Simulation summary

SrCaSi in Pnma
functional: r2SCAN
bulk modulus B_0: 37 GPa

zirconium trisulfide (ZrS3) in P2_1/m
functional: r²SCAN+D4
bulk modulus B_0: 39 GPa

SiAs4Se8 in F-43m
functional: r²SCAN+rVV10
bulk modulus B_0: 41 GPa

NaBaFe4As4 in Cmmm
functional: r2SCAN
bulk modulus B_0: 51 GPa

LaRu2Si2 in I4/mmm
functional: r2SCAN
bulk modulus B_0: 126 GPa

Ti5TaC6 in C2/m
functional: r2SCAN
bulk modulus B_0: 276 GPa

Ca2AsCl in R-3m
functional: r²SCAN+rVV10
bulk modulus B_0: 38 GPa

Ta5W2 in I4/mmm
functional: r2SCAN
bulk modulus B_0: 227 GPa

VFeSi2 in P2_1
functional: r2SCAN
bulk modulus B_0: 168 GPa

Cs2GeS3 in C2/m
functional: r²SCAN+rVV10
bulk modulus B_0: 18 GPa

bismuth sulfide (Bi2S3) in P2_1/c
functional: r²SCAN+rVV10
bulk modulus B_0: 26 GPa
experiment: Bi2S3 (Pnma): bulk modulus = 38.9 GPa (powder, pressure-volume equation of state)

ZrGa2 in Cmmm
functional: r2SCAN
bulk modulus B_0: 109 GPa

HfH2S in R3m
functional: r²SCAN+rVV10
bulk modulus B_0: 132 GPa

CsLaCdTe3 in Cmcm
functional: r²SCAN+rVV10
bulk modulus B_0: 20 GPa

V4AlSn in Cmmm
functional: r2SCAN
bulk modulus B_0: 111 GPa

Au4InSb3 in Cmmm
functional: r²SCAN+rVV10
bulk modulus B_0: 94 GPa